Within HSE06 hybrid DFT, tetragonal SnGe2Si in I-42d is found to have an average volume per atom of 24.7 A^3/atom. Within a hybrid's calculation of manganese's light (HSE06 ΔSCF on r2SCAN+U's structure, scaled to measurement), tetragonal CaZnF4 in I41/a is found to have an Eem(Mn²⁺) of 2.23 eV. Within r2SCAN+rVV10, neutral Vac_Te in orthorhombic KY2CuTeSe3 in Cmcm is found to have a change in net magnetic moment per vacancy of 0.00 μ_B. monoclinic Si2O3S in C2/m was studied in HSE06 hybrid DFT, where its theoretical band gap Eg equals 6.30 eV.